How well do first-principles methods describe LiSr2InGe2 (Pnma)?

Volume
- lab: 25.23 Å³/atom (293 K, diffraction)
- calculated, DFT-r2SCAN: 25.26 Å³/atom
- calculated, r²SCAN+rVV10: 24.88 Å³/atom